Simulation summary

Within r²SCAN+rVV10, BaSr2Al2 (space group Cmc21) is found to have a volume of 40.2 Å^3/atom. Within r²SCAN+U, MnInO3 (space group P63/mmc) is found to have a volume of 11.6 Å^3/atom. A random solid solution of MgCr1.5Ti0.5O4 (space group C2/m) was studied in r²SCAN+U, where its volume equals 10.6 Å^3/atom. Within r2SCAN, a random solid solution of Fe0.5Ni1.5B (space group I4/mcm) is found to have a volume of 8.7 Å^3/atom. A random solid solution of V1.25W3.75Si3 (space group I4/mcm) was studied in r2SCAN, where its volume equals 13.9 Å^3/atom. A random solid solution of Zn0.5Mn0.5Pd (space group P4/mmm) was studied in r2SCAN, where its volume equals 14.4 Å^3/atom. A random solid solution of TaRu0.5Fe0.5P (space group Pnma) was studied in r2SCAN, where its volume equals 13.2 Å^3/atom. Within r2SCAN, silver subfluoride (Ag2F) (space group P-3m1) is found to have a volume of 14.8 Å^3/atom. As measured, it has a volume of 14.56 Å³/atom (diffraction).